First-principles data

LDA gives the (11$\bar{2}$0) A-type yttria surface [P$\bar{3}$m1] (5.5 Å thin film) (remark: doubtful: it includes the strain energy of another functional's geometry) a surface energy σ of 1.9 J m-2. Experiment gives Y2O3 (cubic, Ia-3) a mean surface energy of 1.66 J/m² (surface enthalpy).

PBEsol gives the (100) surface of InCu3O2 [P2] (9.1 Å film) a vacuum work function of 4.0 eV.

HSE06+D4 predicts that γ-GaSe [R3m] has a computed band gap of 1.5 eV. Experimentally, it has a band gap of 2.0 eV.

PBEsol gives an isolated sheet of Pb$_{2}$SO (remark: doubtful: it includes the strain energy of another functional's geometry) a mixing energy relative to isostructural PbO and PbS sheets of 277.3 meV atom⁻¹.